PBE gives Ti4HfCN4 (R3m) (uniaxially strained by +2% along [11-20], zero transverse strain) a ⟨dNN⟩ of 2.151 Å, a shortest center-to-vertex distance in the Hf coordination polyhedron of 2.235 Å and a longest Hf–neighbour distance in the first coordination sphere of 2.271 Å. rSCAN predicts that fluorite-type silicon dioxide (Fm-3m) (remark: doubtful: it includes the strain energy of another functional's geometry) has a relative energy vs. the P3121 polymorph of 1291 meV/atom. r²SCAN gives SiGe (Cm) a V/N of 21 Å³/atom. PBE gives BaPbOS (R3m) a density ρ of 6.503 g/cm3, a ⟨dNN⟩ of 2.769 Å, a unit-cell parameter a of 4.119 Å and an avg. NN distance at the Pb site (6 neighbors) of 2.916 Å. PBE gives PTaSi2 (R3m) (pressure: 8 GPa) a V/N of 15 Å³/atom. PBEsol gives GeSi2O6 (C222) (+3% uniaxial strain along [001], other dimensions held) a theoretical band gap of 4.3 eV. LDA gives chalcopyrite AgAlSe2 (I-42d) a lowest zone-centre optic mode frequency (negative when imaginary) of 20.19 cm^-1. AM05 predicts that AlN (aluminum nitride) has a V/N of 10 Å³/atom. Measurements on it find a volume of 10.43 Å³/atom (diffraction). PBEsol predicts that cobalt cadmium nitride (Co2Cd2N) (Cmmm) (remark: not the ground state) has a DOS within ~0.4 eV of EF of 0.969 states/eV per atom and a highest spin magnetic moment among all atomic sites of 0.002 μ_B. PBEsol predicts that Zr8Si7Ge (C2/m) has a density ρ of 5.814 g/cm3, a ⟨dNN⟩ of 2.705 Å, a unit-cell parameter a of 9.696 Å, a b-axis length of 7.800 Å, a lattice parameter c of 8.490 Å and a β (conventional cell) of 117.3 degrees. PBE predicts that Na5NiSO2 (P4/mmm) ((100)-plane biaxial strain: -2%) has a theoretical band gap of 0.0 eV. PW91 predicts that ScVPSb (P63mc) has a heat of formation of -0.8 eV atom⁻¹. WC gives hexagonal perovskite rubidium nickel chloride a net spin moment of 0.4 Bohr magnetons per atom. LDA gives Zr2CN (Pmmn) a V/N of 12 Å³/atom. HSE06 gives barium lead tin oxide (Ba2PbSnO6) (Fm-3m) a theoretical smallest direct gap of 0.854 eV. PBE gives goethite (HFeO2) (Pnma) (remark: not the ground state; doubtful) a net spin moment of 1.0 Bohr magnetons per atom. r²SCANh predicts that Sc7InN8 (P2/m) (+3% biaxial strain in the (001) plane) has a theoretical band gap of 1.3 eV. r²SCAN predicts that SnGeTi2O8 (P3) (at 6 GPa) has a volume change of -20.65 %. SevenNet-l3i5 (machine-learned potential) gives Cr2CoGa (Fm-3m) a V/N of 12 Å³/atom. PBEsol gives BiRu2AsO6 (R3) ((0001)-plane biaxial strain: -1%) a V/N of 11 Å³/atom. LDA gives Pb2BiNbO6 (P4/mmm) (remark: doubtful: it includes the strain energy of another functional's geometry) a heat of formation of -1.7 eV atom⁻¹. LDA (VWN) gives ZrTi3Si3Ge (Pm) ((001)-plane biaxial strain: +2.4%) a theoretical band gap of 0.0 eV. SCAN gives L12 LaTl3 (Pm-3m) a DOS within ~0.2 eV of EF of 0.523 states/eV per atom and a mean carrier speed at the Fermi energy of 6.334 10⁵ m/s. vdW-DF-cx gives PbGeO2 (P4/nmm) a me* of 0.29 m₀. PBE+D3(BJ) predicts that MoSSe (P63mc) ((0001)-plane biaxial strain: +2.25%) (remark: without LO-TO splitting) has an ω_max(Γ) of 428 cm^-1. When MoSSe (P3m1) is measured, the highest zone-centre phonon is 442 cm⁻¹ (film, 1 layer, 10 K, Raman). PW91 predicts that a two-dimensional structure of titanium tin sulfide (TiSnS4) (strained -2.4% along both in-plane axes) has a workfunction of 6.2 eV. LDA gives PtSSe (C2/m) ((010)-plane biaxial strain: +4.5%) (remark: doubtful: the result may owe much to the strain of another method's geometry) a DOS within ~0.2 eV of EF of 0.157 states/eV per atom. PBEsol gives Al2AsSb (P-4m2) ((001)-plane biaxial strain: +2%) a direction-averaged hole mass mh (harmonic mean) of 0.154 m₀, a strain-induced change in total energy of 5.555 meV/atom and a mean in-plane stress (negative in compression) of 1.730 GPa. PET-OMAD-S (machine-learned potential) predicts that gallium indium antimonide (Ga3InSb4) (P-43m) has a hardness (Vickers, empirical estimate) of 3.752 GPa, a vL (polycrystal) of 3.794 km/s, a speed of sound (shear waves, polycrystal) of 2.104 km/s and an elastic Debye temperature θD of 224.6 K. PBE predicts that tetragonal BTO (P4mm) (remark: without LO-TO splitting) has an ω_max(Γ) of 572 cm^-1. In the lab, it shows a highest zone-centre phonon of 520 cm⁻¹ (tetragonal perovskite, powder, 300 K, Raman spectroscopy). PBEsol predicts that SrCdF4 (P4/nmm) has a heat of formation of -3.1 eV atom⁻¹. PBE+D3(BJ) predicts that CdCl2 (cadmium(II) chloride) (R-3m) ((0001)-plane biaxial strain: -1%) has a unit-cell parameter a of 3.818 Å, a lattice parameter c of 17.75 Å, a density ρ of 4.077 g/cm3, a ⟨dNN⟩ of 2.645 Å, a shortest center-to-vertex distance in the Cd coordination polyhedron of 2.645 Å and a longest Cd–neighbour distance in the first coordination sphere of 2.645 Å. Experimentally, unstrained CdCl2 (hexagonal, R-3m) has a = 3.854, c = 17.46 Å and a density of 4.047 g/cm³ (298 K).